Benchmark for Pr2Ga (Pnma)

Volume
- calculated, r²SCAN: 28.95 Å³/atom
- calculated, r2SCAN+rVV10: 28.4 Å³/atom
- calculated, rev-vdW-DF2: 28.24 Å³/atom
- measured: 28.10 Å³/atom (diffraction)